- L12 ScGa3 in Pm-3m: DFT-PBE density of electronic states g(E) within roughly 0.2 eV on either side of the Fermi level 0.438 states/eV per atom
- GaAsP2Se6 in P21, #4, under biaxial strain of +2% in the (100) plane: DFT-PBEsol ΔE vs. the undeformed cell 1.743 meV per atom, mean in-plane stress σ∥ (positive = tensile) 0.614 GPa
- Mg6SSe5 in R3: optB88-vdW directional harmonic mean hole mass ⟨1/mh*⟩⁻¹ 0.665 mₑ
- GeGa2Sb2Te7 in P-3m1, #164: DFT-HSE06 calculated band gap 0.00 eV
- ZnS in P63/mmc, #194, cell parameters taken from NiS: DFT-PBE mean nearest-neighbor separation 2.378 angstrom, Zn-site bond length averaged over the 8 nearest neighbours 2.432 angstrom
- V2MoRu in Fm-3m, #225, at p = 3 GPa: WC (remark: without LO-TO splitting) highest phonon wavenumber at q = 0 (without LO–TO splitting) 263 cm⁻¹
- GeSi5N8 in R-3m, -3% biaxial strain in the (0001) plane, other dimensions held: HSE06@PBE calculated direct band gap 4.110 eV
- NbAl3 in Cmmm, #65: DFT-r2SCAN density of electronic states g(E) within roughly 0.2 eV on either side of the Fermi level 0.468 states/eV per atom, mean Fermi velocity ⟨vF⟩ 5.570 10⁵ m/s
- CsAlSiO4 in P1, #1: DFT-PBEsol atomic volume 16.3 Å³ per atom; vs experiment: CsAlSiO4 (Pna21): volume 16.22 Å³/atom (diffraction)
- W2CoNi in Pmmm, #47: DFT-PBE atomic volume 13.3 Å³ per atom
- 2H-SnS2 in P-3m1, #164, -1% strain applied along the [1-100] axis: DFT-HSE06 calculated band gap 1.86 eV; vs experiment: unstrained SnS2 (hexagonal, P-3m1): band gap 2.3 eV
- SrRuO3 in Pnma, -2% uniaxial strain along [001]: SevenNet-l3i5 (machine-learned potential) ΔE vs. the undeformed cell 2.038 meV per atom, stress along the uniaxial loading direction (positive for tension) -2.545 GPa